First-principles data

## ScHf3, (0001)-oriented slab, about 10 Å thick, with Ta for the outermost Hf
GGA-PBEsol results
work function Φ: 3.86 eV

## Zn3Ta2O8 (C2/c), neutral antisite Ta on the Zn sublattice (site 1 of 2), 26-atom cell
GGA-PBE results
remark: doubtful: the moment doesn't fit the electron count, so bands are partly filled on this k-mesh
net spin magnetic moment per cell: 0.610 Bohr magnetons
maximum local spin moment: 0.238 Bohr magnetons

## xenotime-type lanthanum orthophosphate
GGA-PBEsol results
E_f: -3.12 eV/atom
experimental value: LaPO4 (P21/c): formation enthalpy -1994 kJ/mol (powder, 298 K, oxide melt solution calorimetry)

## Mg2SiO4 (magnesium orthosilicate) (Pbam), neutral interstitial Mg, 28-atom cell
GGA-PBEsol results
maximum atomic displacement in the host lattice: 0.835 Å

## antifluorite lithium selenide (Fm-3m)
SCAN results
volume: 17.9 A^3/atom
experimental value: volume 18.05 Å³/atom (diffraction)

## VSSe (P63mc), ultrathin sheet, 3 layers
LDA results
cleavage energy Ecl: 0.40 J m-2

## GaAlSb2 (Cm), neutral antisite Ga on the Al sublattice, under -1.5% of biaxial strain in the (11-20) plane, 32-atom cell
GGA-PBE results
mean outward displacement of first-shell atoms from the defect site: -0.005 Å
maximum atomic displacement in the host lattice: 0.009 Å

## chalcopyrite silver indium telluride(110) surface, 4.5 Å film
r²SCAN results
ionization energy: 5.66 eV

## LaCuOSe (P4/nmm), (100) surface, 8.0 Å film
HSE06 results
calculated Eg^dir: 2.352 eV
experimental value: bulk LaCuOSe (P4/nmm): band gap 2.82 eV

## CuPt-ordered InGaSb2(11-20) surface, 6.8 Å film
GGA-PBE results
nearest-neighbor distance averaged over all atoms: 2.735 Å
z_max − z_min of the slab's atomic positions: 5.246 Å
closest atom–atom distance: 2.674 Å

## epsilon-tantalum mononitride(10-10) surface (P-62m), 7.4 Å film
LDA results
nearest-neighbor distance averaged over all atoms: 2.063 Å
z_max − z_min of the slab's atomic positions: 5.558 Å
closest atom–atom distance: 2.030 Å

## Ti2PtPdSi2 (Pmn21)
MACE-MPA-0 (machine-learned potential) results
volume: 14.9 A^3/atom

## HfRu, (110)-oriented slab, about 9 Å thick
GGA-PBEsol results
calculated band gap: 0.00 eV

## SnPbZr6O8F12 (F-43m)
GGA-PBE results
harmonic average of the effective mass of holes over crystal directions: 0.857 m_0

## HfTiS4 (P2/m)
PBE+D3(BJ) results
average interlayer spacing: 5.637 Å

## HfMoCN (P3m1), Na dopant on a Hf site, 1 in 9
PET-OMat-S (machine-learned potential) results
energy of substitution: 3.16 eV

## ZrTiO4 (zirconium titanate) (Pmn21), (100) face, 7.8 Å film
PW91 results
remark: doubtful: it includes the strain energy of another functional's geometry
specific surface energy: 0.42 J m-2

## Ca8Bi4SO (Cmmm)
MACE-MPA-0 (machine-learned potential) results
polycrystalline shear modulus in the Voigt-Reuss-Hill approximation: 27.37 GPa
polycrystalline Young's modulus (Hill): 66.58 GPa
max. Γ phonon freq. (computed cell): 342.4 cm⁻¹
ΔH_mix relative to Ca4Bi2O (I4/mmm) and Ca4Bi2S (I4/mmm): -10.11 meV atom⁻¹
Hill-averaged Poisson ratio: 0.217
polycrystalline longitudinal sound velocity: 3.963 km/s

## ZrSi4GeN8 (I-4)
GFN1-xTB (tight binding) results
volume: 11.2 A^3/atom

## TaNbAsP(010) surface (Imm2), 3.4 Å film
GGA-PBE results
specific surface energy: 1.77 J m-2

## InAl3N4 (P3m1), neutral In-site vacancy, 32-atom cell
GGA-PBE results
mean outward displacement of first-shell atoms from the defect site: 0.076 Å
maximum atomic displacement in the host lattice: 0.203 Å

## Ga4Al4P7As (P3m1), neutral Al-site vacancy (site 2 of 4), 48-atom cell, from the pure elements
PBEsol+D3(BJ) results
remark: doubtful: it includes the strain energy of another functional's geometry
E_f: 4.96 eV

## Th4Al7Zn (P2/m), far pair
r²SCAN results
average DOS within approximately ±0.4 eV of the Fermi level: 0.773 states/eV per atom
defect–defect interaction energy (negative if attractive): -0.001 eV

## In2CO(11-20) surface (R3m), 3.7 Å film
WC results
remark: doubtful: it includes the strain energy of another functional's geometry
specific surface energy: 0.90 J m-2

## ZnCdO2(110) surface (P4/mmm), 6.8 Å film
r²SCAN results
specific surface energy: 0.61 J m-2

## Al, (0001) film, about 12 Å thick, with Ni for the outermost Al
GGA-PBE results
nearest-neighbor distance averaged over all atoms: 2.477 Å
thickness d from the bottommost to the topmost atom: 8.077 Å
nearest-neighbour distance from a substitution site to the rest of the slab: 2.386 Å

## MgIn, (110)-oriented slab, about 9 Å thick ({100} on the underlying cubic axes), with Al for the outermost In
GGA-PBEsol results
nearest-neighbor distance averaged over all atoms: 3.034 Å
thickness d from the bottommost to the topmost atom: 6.865 Å
nearest-neighbour distance from a substitution site to the rest of the slab: 3.008 Å

## Ta3CN2 (Amm2), (010) surface, 9.2 Å film
GGA-PBEsol results
specific surface energy: 3.50 J m-2

## CdZnS2 (P-4m2), Ag dopant on a Cd site, 1 in 8
LDA results
energy of substitution: 1.72 eV

## h-TiAl2
LDA (VWN) results
average DOS within approximately ±0.2 eV of the Fermi level: 0.453 states/eV per atom

## AlBP2, sheet
GGA-PBEsol results
electron affinity: 3.67 eV

## Ge3Si7 (Imm2), neutral antisite Ge on the Si sublattice (site 4 of 4), 30-atom cell, Si-rich
GGA-PBE results
remark: doubtful: it includes the strain energy of another functional's geometry
E_f: -0.03 eV